DFT results

AM05 gives Au5CuBi [P4/mmm, no. 123] a density of states within about 0.4 eV of the Fermi level of 0.351 states/eV per atom.
PBEsol predicts that Sr2CdPAs [Cmc2_1, no. 36] has a hole mass (harmonic mean over directions) of 0.285 m_e, a shear modulus (Hill average) of 28.96 GPa, a Young's modulus (Hill average) of 72.02 GPa, a Poisson's ratio (Hill average) of 0.243 and a longitudinal speed of sound in a polycrystal of 4.203 km/s.
r²SCAN gives a substitutional La impurity at the Y site (site 1 of 2) in Y6GaTe5 [C2/m, no. 12] (site fraction 1/18) a lattice constant a of 7.549 Å, a lattice constant b of 13.09 Å, a lattice constant c of 7.544 Å, a mean distance from the doped site to its 6 nearest neighbours of 3.191 Å and a change in volume per atom of 0.877 %.
MS-PBEl gives Mg2Pd3Sb [P-3m1, no. 164] a density of states within about 0.4 eV of the Fermi level of 0.362 states/eV per atom.
HSEsol predicts that Sr4Fe4O11 [Cmmm] (remark: not the ground state) has a density of states within about 0.4 eV of the Fermi level of 0.003 states/eV per atom and a largest spin moment on one atom of 4.060 μB. Measurements on it find an ordered moment of 3.55 μB (for Fe, the largest, as the other Fe site stays paramagnetic).
PBEsol gives Mn3V3Si2 [Pn-3m, no. 224] (remark: doubtful) a density of 6.604 g/cm³, a mean distance to the nearest neighbour of 2.481 Å, a lattice constant a of 5.729 Å, a mean distance from Mn to its 8 nearest neighbours of 2.481 Å and a mean distance from V to its 8 nearest neighbours of 2.481 Å.
r2SCAN+D4 gives a neutral Sr vacancy in BaSrSiO4 [P2_1/m, no. 11] (28-site supercell) a net spin moment of the cell of 2 μB and a largest spin moment on one atom of 0.553 μB.
HSE06 gives Te substituting for Se in Ag2HgSiS2Se2 [C2] (1 in 8) (remark: doubtful: it includes the strain energy of another functional's geometry) a substitution energy of 0.45 eV.
HSE06@PBE predicts that a 2D form of CdCl2-type cadmium bromide (3-layer stack) has an ionization energy of 7.97 eV.
PBEsol predicts that LaYCu4Si4 [Cmmm, no. 65] has a calculated band gap of 0.00 eV.
SCAN+rVV10 gives a neutral H interstitial defect in Cs2MoF6 [P-3m1, no. 164] (27-site supercell) a net spin moment of the cell of 7 μB and a largest spin moment on one atom of 2.112 μB.
r2SCAN+SOC gives the (100) surface of HfMoGe [Pnma, no. 62] (10.4-Å-thick slab) (remark: doubtful: it includes the strain energy of another functional's geometry) a surface energy of 2.87 J/m2.